Simulation summary

r2SCAN0 gives dibarium titanate (Ba$_{2}$TiO$_{4}$) (P2$_{1}$/c, no. 14) a calculated band gap E$_{g}$ of 6.9 eV.
RPBE gives europium diselenide (EuSe$_{2}$) (I4/mcm, no. 140) an average volume per atom of 27 Å³/atom.
vdW-DF3-opt2 gives wolframite-type indium orthotantalate an isotropic shear modulus of 70.5 GPa, an E$_{iso}$ of 187 GPa, an isotropic Poisson's ratio of 0.324, a single-crystal elastic constant C11 of 250 GPa, a single-crystal elastic constant C12 of 148 GPa and a single-crystal elastic constant C13 of 145 GPa.
rev-vdW-DF2 predicts that orthorhombic calcium dibromide has an average volume per atom of 32 Å³/atom. In the lab, it shows a volume of 32.74 Å³/atom (diffraction).
PBE0 gives sulvanite copper niobium selenide (P$\bar{4}$3m, no. 215) a calculated E$_{g}$^dir of 3.50 eV. In experiments on it, the smallest direct gap is 2.45 eV (powder, optical absorption).
rVV10 predicts that half-Heusler titanium cobalt antimonide (F$\bar{4}$3m, no. 216) has a unit-cell edge length a of 5.928 Å. In the lab, it shows a = 5.882 Å (half-Heusler, MgAgAs type, ceramic, 300 K, X-ray powder diffraction with Ge standard).
HSE06+D3 gives FeTe2O5Br (P21/c) (remark: D3 may have made this false) a unit-cell edge length a of 13.281 Å, a b-axis lattice constant of 6.558 Å, a c of 14.172 Å and a beta of 108.45 degrees.
optB86b-vdW gives Sr2SnS3F2 (Pnma) a unit-cell edge length a of 5.930 Å, a b-axis lattice constant of 18.928 Å and a c of 5.917 Å. Experiment gives it a = 5.936, b = 18.842, c = 5.949 Å (diffraction, on the paper's own axes).
PBE+D3 predicts that K2PdSe10 (Pbam) has a calculated E$_{g}$^dir of 0.58 eV.
PET-OMat, harmonic, on a structure that the potential relaxed and DFT didn't predicts that γ-cuprous iodide (F$\bar{4}$3m, no. 216) has a TO phonon frequency at Γ of 124 cm⁻¹. Experiment gives CuI (F-43m) a zone-centre TO phonon of 128 cm⁻¹ (zinc blende, 190 K, Raman).
DFT (r2SCAN) predicts that CsCl-type RuSc has an E$_{form}$ of -0.6 eV/atom. As measured, it has a formation enthalpy of -89 kJ/mol (give or take 0.023, by direct synthesis calorimetry).
mTASK predicts that the lithium zinc germanide Li$_{2}$ZnGe (F$\bar{4}$3m, no. 216) (r²SCAN-relaxed geometry) has a calculated band gap E$_{g}$ of 1.0 eV.
LAK predicts that caustic potash (KOH) (P2$_{1}$/c, no. 14) has an E$_{form}$ of -1.5 eV/atom. Experimentally, KOH (P21/m) has a formation enthalpy of -101.4 kcal/mol (298 K).
vdW-DF-cx gives antifluorite dilithium selenide an average volume per atom of 18 Å³/atom. Experiment gives it a volume of 18.05 Å³/atom (diffraction).
rev-vdW-DF2 gives rock-salt calcium monoselenide (Fm$\bar{3}$m, no. 225) a single-crystal elastic constant C33 of 118 GPa, a single-crystal elastic constant C44 of 27.7 GPa and a single-crystal elastic constant C66 of 27.7 GPa.
HSEsol predicts that MnP-type NiSi (Pnma) has an incompressibility of 197 GPa. When NiSi (Pnma) is measured, the bulk modulus is 165 GPa (powder, 300 K, synchrotron X-ray diffraction in a diamond anvil cell).
DFT (r2SCAN) gives inverse Heusler CoFe$_{2}$Ga a unit-cell edge length a of 5.728 Å.
SCAN predicts that the cerium rhodium arsenide CeRhAs (Pnma, no. 62) has an incompressibility of 117 GPa. When it is measured, the bulk modulus is 70 GPa (250 K, synchrotron powder XRD in a diamond anvil cell to 2.5 GPa).
PBE+D3 gives 1T-stannic selenide (P$\bar{3}$m1, no. 164) an E$_{form}$ of -0.4 eV/atom. Experimentally, it has a formation enthalpy of -121.34 kJ/mol.
PBE+D3 gives tricalcium tungstate (Ca$_{3}$WO$_{6}$) (P2$_{1}$/c, no. 14) a unit-cell edge length a of 5.526 Å, a b-axis lattice constant of 5.815 Å, a c of 9.700 Å and a beta of 124.47 degrees. Experimentally, it has a = 5.54, b = 5.79 Å (powder XRD, on the paper's own axes).
DFT-PBE gives TbIG (Tb$_{3}$Fe$_{5}$O$_{12}$) (Ia$\bar{3}$d, no. 230) a single-crystal elastic constant C33 of 236 GPa, a single-crystal elastic constant C44 of 66.7 GPa and a single-crystal elastic constant C66 of 66.7 GPa.
MS2 predicts that AsISe (P2$_{1}$/c, no. 14) has a unit-cell edge length a of 9.291 Å, a b-axis lattice constant of 4.141 Å, a c of 13.696 Å and a beta of 133.45 degrees.
HSE06+D3 predicts that alpha-beryllium monoxide has an E$_{form}$ of -2.9 eV/atom. When BeO (P63mc) is measured, the formation enthalpy is -609.6 kJ/mol, or -3.159 eV/atom (wurtzite, 298 K).
vdW-DF-cx gives Y$_{3}$Sc$_{2}$Al$_{3}$O$_{12}$ garnet a unit-cell edge length a of 12.317 Å. In the lab, it shows a = 12.271 Å (diffraction).